Computed values

HfSnBr$_6$ (R$\bar{3}$) by HSE06 -> calculated band gap 2.80 eV
ScW4N6 (P-31m) by r2SCAN -> calculated band gap 0.00 eV
cinnabar HgTe by r²SCAN+D4 -> calculated band gap 0.78 eV; vs lab value: HgTe (phase not stated): band gap = 0.0 eV (zero-gap material)
UO$_2$(SeO$_3$) (P2$_1$/m) by r²SCAN+rVV10 -> calculated band gap 2.40 eV
Tl2ZnTe2 (P-4m2) by HSE06+D3 -> calculated band gap 0.00 eV
BaOsO$_5$ (Cm), ISPIN = 1 by r²SCAN+rVV10 -> calculated band gap 1.69 eV
CuAlSnSe4 (I-4) by HSE06 -> calculated band gap 1.59 eV; vs lab value: CuAlSnSe4 (tetragonal): band gap = 1.9 eV
Ta$_2$MoSn (Fm$\bar{3}$m) by r²SCAN+rVV10 -> calculated band gap 0.00 eV
GaAlO$_3$ (R$\bar{3}$) by HSE06 -> calculated band gap 6.05 eV; vs lab value: GaAlO3 (alloy, R-3c): band gap = 6.45 eV (film, XPS energy-loss onset)
Ru2AlGe2 (P4/mmm) by r2SCAN -> calculated band gap 0.00 eV
Ba5W2O11 (Immm) by HSE06 -> calculated band gap 4.03 eV
AlWReO$_8$ (P2$_1$/m) by r2SCAN -> calculated band gap 3.52 eV
SrMgSi$_2$O$_6$ (P$\bar{1}$) by r2SCAN -> calculated band gap 5.48 eV
Li2PtCl6 (P-31m) by vdW-DF-cx -> calculated band gap 2.07 eV
LiAl$_3$B$_2$O$_8$ (Pmc2$_1$) by DD-r²SCANH -> calculated band gap 10.73 eV
Na$_2$WO$_4$ (Fd$\bar{3}$m), start: r²SCAN by GW (G₀W₀@r²SCAN) -> calculated band gap 7.87 eV
RbCu$_2$Br$_3$ (Cmcm) by HSE06 -> calculated band gap 3.41 eV
GdCu$_2$Sn$_2$ (P4/nmm) by r2SCAN -> calculated band gap 0.00 eV
GeO (P2$_1$/c) by HSE06 -> calculated band gap 2.53 eV
Cs$_2$Zn$_3$S$_4$ (C222) by HSE06 -> calculated band gap 3.67 eV
W$_2$MoReC$_4$ (Pmm2) by r2SCAN -> calculated band gap 0.00 eV
RaBaCuSi (Pmmn) by r2SCAN -> calculated band gap 0.00 eV
TlCdAsS3 (Pmn21, No. 31) by r²SCAN+rVV10 -> calculated band gap 1.81 eV
PbHfF$_8$ (C2/m) by r²SCAN+rVV10 -> calculated band gap 2.87 eV
B3 MgSe by HSE06 -> calculated band gap 3.67 eV; vs lab value: band gap = 4.05 eV (zinc blende, 300 K)
SrY$_2$O$_4$ (Fd$\bar{3}$m) by r2SCAN -> calculated band gap 4.34 eV; vs lab value: SrY2O4 (Pnma): band gap = 6.1 eV (vacuum-ultraviolet reflectance)
LiYPtSn (F$\bar{4}$3m) by PBEsol -> calculated band gap 0.78 eV
MgTeO4 (Cmmm) by HSE06 -> calculated band gap 2.80 eV
BaAsS3 (C2/m) by HSE06 -> calculated band gap 2.08 eV
Li3Mg2SbTe2 (I-4m2) by evGW0 -> calculated band gap 3.34 eV
delafossite LuAgO2 (R-3m) by HSE06 -> calculated band gap 3.52 eV
ReAlSi (I4mm) by r2SCAN -> calculated band gap 0.42 eV